Simulation summary

Neutral As(P) in orthorhombic GaAl₂P₂As [#44] (pure-element reservoirs, 30-atom supercell) was studied in SCAN (remark: doubtful: it includes the strain energy of another functional's geometry), where its energy of formation equals 0.28 eV.
Within r2SCAN, monoclinic Mg₂Mn₃O₈ [#12] is found to have a formation energy of -2.39 eV/atom.
A thin film exposing the (0001) face of silica (thickness ≈ 9 Å, Se substituted for the outermost O) was studied in LDA, where its electron affinity (EA) equals 4.33 eV.
Within PBEsol, a thin film exposing the (0001) face of silicon nitride (thickness ≈ 7 Å, As substituted for the outermost N) is found to have a calculated minimum direct band gap of 1.245 eV.
the rhombohedral GaAlO₃ (11-20) surface [#160] (slab thickness = 7.7 Å) was studied in PBEsol, where its valence band maximum below the vacuum level equals 6.79 eV.
Within PBE, Mg(Li) (site 1 of 2) in β-lithium phosphate (1 in every 12 substituted) is found to have a substitution energy of 2.75 eV.
the rhombohedral TaSiC₂ (11-20) surface [#160] (slab thickness = 8.0 Å) was studied in LDA, where its calculated band gap equals 0.00 eV.
the trigonal Sn₃CGe₂ (11-20) surface [#156] (slab thickness = 8.3 Å) was studied in r2SCAN, where its surface formation energy equals 0.62 J m⁻².
Within vdW-DF-C09, an atomically thin sheet of monoclinic MoSeTe [#8] (1L nanosheet) (remark: doubtful) is found to have an electron affinity (EA) of 4.35 eV.
A sheet of MoW3Se6Te2 was studied in PBE (remark: doubtful), where its electron affinity (EA) equals 3.51 eV.
Within r2SCAN, the rhombohedral CdHgSSe (11-20) surface [#160] (slab thickness = 6.5 Å) is found to have a mean nearest-neighbour (NN) spacing of 2.534 Å, a geometric slab thickness excluding atomic radii of 4.775 Å and a shortest interatomic distance d_min of 2.466 Å.
hexagonal MoCrC₂ [#194] was studied in r²SCAN+rVV10, where its DOS within ~0.4 eV of EF equals 0.359 states/eV per atom.
Within vdW-DF-cx, a sheet of Ga4TeS3 (remark: doubtful) is found to have an electron affinity (EA) of 4.13 eV.
Within MACE-MPA-0+D3(BJ) (machine-learned potential), a sheet of WSeS [C2/m] (2 layers) is found to have an energy of cleavage of 0.53 J m⁻².
Within PBE+D3(BJ), the theta-aluminum oxide (100) surface (slab thickness = 11.5 Å) (remark: doubtful: it includes the strain energy of another functional's geometry) is found to have a surface formation energy of 1.02 J m⁻². Experiment gives Al2O3 (phase not stated) a mean surface energy of 0.905 J/m² (face).
Within PBE, the (10-10) surface of hcp Al [P63/mmc] (9.8 Å film) is found to have a DOS within ~0.2 eV of EF of 0.454 states/eV per atom.
the fct CoPt (110) surface (slab thickness = 5.7 Å) was studied in PBE, where its DOS within ~0.2 eV of EF equals 1.519 states/eV per atom, its DOS spin polarization near EF equals -71.97 % and its highest spin moment of any atom equals 2.120 μB.
The (101) surface of SrBaH4 [P4/mmm] (7.1 Å film) was studied in HSEsol, where its electron affinity (EA) equals 2.09 eV.
face-centered cubic rhodium metal was studied in PBEsol, where its DOS within ~0.4 eV of EF equals 1.372 states/eV per atom, its Drude plasma energy ħω_p averaged over directions equals 10.13 eV and its orientation-averaged ρλ product equals 3.234 10⁻¹⁶ Ω m². Measurements on it find a plasma energy of 4.16 eV (from infrared Drude fit, optical). Measurements on Rh (Fm-3m) find a product of resistivity and mean free path of 4.5 10⁻¹⁶ Ω m² (film, by Fuchs' model, Fuchs-Sondheimer fit of resistivity against thickness).
Within WC, the trigonal Ru₂Ir (0001) surface [#164] (slab thickness = 19.7 Å) (remark: doubtful: it includes the strain energy of another functional's geometry) is found to have a surface formation energy of 3.18 J m⁻².
InGaPSb [P3m1] was studied in PBEsol, where its cell volume per atom equals 27.0 A^3/atom.
Within PET-OMat-S (machine-learned potential), the rhombohedral AuAg (11-20) surface [#166] (slab thickness = 4.4 Å) is found to have a surface formation energy of 0.88 J m⁻².
trigonal Cs₂CdHgBr₆ [#164] was studied in LDA, where its calculated band gap equals 1.72 eV.
the monoclinic TiTaSi₄ (100) surface [#12] (slab thickness = 6.8 Å) was studied in PET-OMAD-S (machine-learned potential), where its surface formation energy equals 1.49 J m⁻².
Within LDA, rhombohedral Y₂AlGaO₆ [#146] (remark: doubtful) is found to have a mh* (harmonic average over directions) of 1.095 m_e.
Within LDA, Nb(Ti) in 1T-titanium diselenide (-3.6% biaxial strain in the (0001) plane, 1/9 doping) (remark: doubtful: it includes the strain energy of another functional's geometry) is found to have a substitution energy of 0.86 eV.
Within SevenNet-0+D3(BJ) (machine-learned potential), a neutral Cd vacancy in KCdSb [P4/nmm] (24-atom cell, from the pure elements) is found to have an energy of formation of 0.79 eV.
Within PBE, MnTi₂O₄ spinel is found to have a DOS within ~0.4 eV of EF of 0.491 states/eV per atom, a DOS spin polarization near EF of -47.02 % and a highest spin moment of any atom of 4.179 μB.
Pb substituting for Al in InAlN2 [R3m] (1 in 7) was studied in PBE+D3(BJ) (remark: doubtful), where its net spin magnetization integrated over the cell equals 0.926 μB.
the hexagonal MnCo (11-20) surface [#187] (slab thickness = 8.5 Å) was studied in r2SCAN (remark: doubtful), where its DOS within ~0.2 eV of EF equals 1.788 states/eV per atom.
N substituting for C (next to 4 Si) in HfSiC2 [P3m1] (25% N) was studied in PBEsol, where its unit-cell edge length a equals 3.286 Å, its cell length c equals 10.95 Å, its ⟨dNN⟩ (dopant site, 4-fold coordination) equals 1.973 Å and its lattice volume change on a per-atom basis equals -1.222 %.
Se(As) in trigonal B₃BiAsSb [#156] (1 in every 4 substituted) was studied in revPBE, where its calculated E_gap (HOMO-LUMO) equals 0.000 eV.